formula & symmetry & case & functional & result & experiment \\
\hline
Nb$_{6}$BiSb & Pm$\bar{3}$ & -1.5% biaxial strain in the (001) plane & PET-OMAD-S (machine-learned potential) & strain energy 8.664 meV atom⁻¹; average in-plane stress (tensile positive) -5.145 GPa & - \\
hexagonal NbSi$_{2}$ & - & - & rSCAN & electronic density of states near the Fermi level (within about 0.2 eV) 0.353 states/eV per atom & - \\
Bi$_{3}$AsSeTe$_{5}$ & Cm & - & DFT-PBEsol & cell volume per atom 31.7 Å^3/atom & - \\
Ti$_{4}$Se$_{3}$Te$_{5}$ & Pm & - & PBE+D3(BJ) & formation energy per atom -0.84 eV per atom & - \\
α-quartz-type GaAsO$_{4}$ & P3$_{1}$21 & -0.8% uniaxial strain along [11-20] & DFT-PBEsol & cell volume per atom 13.8 Å^3/atom & unstrained GaAsO4 (P3121): volume = 13.63 Å³/atom (293 K, diffraction) \\
AlInB$_{2}$Sb$_{4}$ & P$\bar{4}$m2 & -1% biaxial strain in the (110) plane & revPBE & electronic density of states near the Fermi level (within about 0.4 eV) 0.096 states/eV per atom & - \\
TaWN$_{2}$ & Cm & - & DFT-r2SCAN & electronic density of states near the Fermi level (within about 0.2 eV) 0.469 states/eV per atom & - \\
HfWO$_{5}$ & C2 & at 8 GPa & PBE0@PBE & computed bandgap energy 5.11 eV & - \\
AgCrO$_{2}$ & C2/m & -3% biaxial strain in the (100) plane, other dimensions held & optB88-vdW & computed bandgap energy 0.88 eV & unstrained AgCrO2 (R-3m): band gap = 1.68 eV \\
Ti$_{12}$In$_{2}$GaSn & P$\bar{6}$m2 & - & MACE-MPA-0 (machine-learned potential) & cell volume per atom 17.6 Å^3/atom & - \\
InGaZnO$_{4}$ & R3m & +1% uniaxial strain along [11-20] & PBE+D3(BJ) & computed minimum direct energy gap 1.061 eV & unstrained InGaZnO4 (R-3m): band gap = 3.27 eV (powder, optical gap) \\
ordered Ba₀.₅Sr₀.₅HfO₃ & Fm3̄m, No. 225 & -3.6% biaxial strain in the (001) plane, other dimensions held & AM05 & computed bandgap energy 3.69 eV & - \\
Li$_{2}$PbMoSe$_{4}$ & Pmm2 & at 2 GPa & DFT-PBE & net magnetic moment μ 0.18 μB per atom & - \\
Ti$_{3}$CoPd$_{2}$Ge$_{3}$ & Amm2 & +1% uniaxial strain along [100], other dimensions held & MACE-MPA-0 (machine-learned potential) & strain energy 1.026 meV atom⁻¹; uniaxial stress σ (positive in tension) 2.165 GPa & - \\
Cs$_{4}$HgCdTe$_{2}$ & R$\bar{3}$m & +2% biaxial strain in the (0001) plane & PBE+D3 & computed minimum direct energy gap 1.792 eV & - \\
Pb$_{2}$SnTi$_{3}$O$_{9}$ & P4/mmm & - & MACE-MPA-0 (machine-learned potential) & minimum optical phonon frequency ω$_{min}$ at the Γ point (imaginary modes negative) -181.4 cm^-1 & - \\
cubic GaAs & - & -1.2% biaxial strain in the (110) plane & DFT (LDA) & cell volume per atom 22.0 Å^3/atom & unstrained GaAs (F-43m): volume = 22.59 Å³/atom (diffraction) \\
TiMoSe$_{4}$ & - & atomically thin sheet, on the lattice of WMoSe4 & DFT-PBEsol & work function Φ 5.49 eV & - \\
In$_{2}$GaAlAs$_{4}$ & Fmm2 & - & vdW-DF & cell volume per atom 28.2 Å^3/atom & - \\
Ir$_{2}$NiAg$_{2}$Cu$_{7}$ & Pmm2 & - & r2SCAN+rVV10 & electronic density of states near the Fermi level (within about 0.4 eV) 0.646 states/eV per atom & - \\
Ga$_{2}$In$_{2}$AsSb$_{3}$ & Pm & -3% biaxial strain in the (100) plane, other dimensions held & DFT (LDA) & strain energy 23.08 meV atom⁻¹; average in-plane stress (tensile positive) -4.518 GPa & - \\
RbSn2PCl6 & P4/mmm & - & DFT-PBEsol & computed bandgap energy 0.00 eV & - \\
SrScCu10 & P6/mmm & +3% uniaxial strain along [0001], other dimensions held & PET-OMat-S (machine-learned potential) & strain energy 6.905 meV atom⁻¹; uniaxial stress σ (positive in tension) 4.765 GPa & - \\
Tl5AuBi6 & I4/mmm & - & DFT-PBEsol & ρ$_{calc}$ 12.01 g/cm3; average nearest-neighbor distance ⟨d$_{NN}$⟩ 3.255 Å; a 5.817 Å; unit-cell parameter c 20.21 Å; average Au-site bond length (10 nearest neighbors) 3.297 Å & - \\